Simulation summary

Compound & Space group & Method & Shear modulus [GPa] & Tensile modulus [GPa] & lab value \\
\hline
Cu2 In3 Sn1 & Fmm2, No. 42 & DFT (PBEsol) & 35 & 91 & - \\
Mn1 O6 Pt1 Rh2 & R3, No. 146 & r2SCAN+U & 78 & 208 & - \\
NF3 & P-1 & r2SCAN+rVV10 & 5 & 13 & - \\
N4 Si2 W1 & P6$_{3}$/mmc, No. 194 & r2SCAN meta-GGA & 82 & 197 & - \\
RuInGa2 & P42/mnm & r2SCAN+rVV10 & 64 & 161 & - \\
beta-SrSi$_{2}$ & - & r2SCAN meta-GGA & 43 & 102 & - \\
Cl3 Cu5 S2 & Cm, No. 8 & r2SCAN meta-GGA & 14 & 40 & - \\
Bi6 O12 Ta1 & R$\bar{3}$, No. 148 & r2SCAN+rVV10 & 29 & 78 & - \\
Ba1 Cs1 O20 Rb5 Si8 & P1, No. 1 & r2SCAN meta-GGA & 17 & 45 & - \\
Cu1 Si2 Y1 & Cmcm, No. 63 & r2SCAN+rVV10 & 72 & 178 & - \\
BiPSe3 & R3c & r2SCAN meta-GGA & 8 & 21 & - \\
Al2 Ir1 Os1 & Fm$\bar{3}$m, No. 225 & r2SCAN meta-GGA & 145 & 365 & - \\
normal spinel ZnFe$_{2}$O$_{4}$ & - & r2SCAN+U & 75 & 198 & shear modulus 62.5 GPa (single crystal, Hill average of ultrasonic elastic constants of Watanabe et al.) \\
rocksalt SnS & - & r2SCAN meta-GGA & 33 & 84 & SnS (Pnma): shear modulus 14.5 GPa (ultrasonic pulse echo), Young's modulus 39.6 GPa (ultrasonic pulse echo) \\
Al1 Zn1 & R$\bar{3}$m, No. 166 & r2SCAN meta-GGA & 29 & 78 & - \\
La1 O3 Sr2 & R$\bar{3}$m, No. 166 & r2SCAN+rVV10 & 28 & 75 & - \\
ZnGeAs2 & P-4m2 & r2SCAN+rVV10 & 43 & 107 & - \\
LiPd2As & Fm-3m & DFT (PBEsol) & 35 & 97 & - \\
C1 In1 Ti2 & R$\bar{3}$m, No. 166 & r2SCAN meta-GGA & 97 & 234 & - \\
Li1 Zn3 & R32, No. 155 & r2SCAN meta-GGA & 45 & 109 & - \\
ordered Sn$_{0.25}$Ge$_{0.25}$Si$_{0.5}$ & Pna2$_{1}$, No. 33 & r2SCAN meta-GGA & 51 & 125 & - \\
Cl4 Mg1 Na1 Rb1 & Pmc2$_{1}$, No. 26 & r2SCAN meta-GGA & 15 & 38 & - \\
cubic BAs & F$\bar{4}$3m, No. 216 & r2SCAN meta-GGA & 137 & 310 & shear modulus 128 GPa (cubic), Young's modulus 388 GPa (cubic, single crystal) \\
Bi1 Na3 Se3 & P2$_{1}$3, No. 198 & r2SCAN+rVV10 & 15 & 36 & - \\
Fe1 Ni4 & I4/m, No. 87 & r2SCAN meta-GGA & 94 & 246 & - \\
Sc2CdC & P4/nmm & DFT (PBEsol) & 41 & 108 & - \\
Ta3Se2 & I4/mmm & r2SCAN+rVV10 & 46 & 116 & - \\
stibiocolumbite (NbSbO$_{4}$) & - & r2SCAN meta-GGA & 43 & 107 & - \\
Cu1 Mo2 N4 Na1 & R$\bar{3}$m, No. 166 & r2SCAN+rVV10 & 65 & 176 & - \\
As7 Ge1 Si8 & P2/m, No. 10 & r2SCAN meta-GGA & 21 & 52 & - \\
As1 Bi1 Sb1 & P$\bar{3}$m1, No. 164 & r2SCAN+rVV10 & 24 & 60 & - \\
Be1 Sc2 Tc1 & Fm$\bar{3}$m, No. 225 & r2SCAN meta-GGA & 47 & 124 & - \\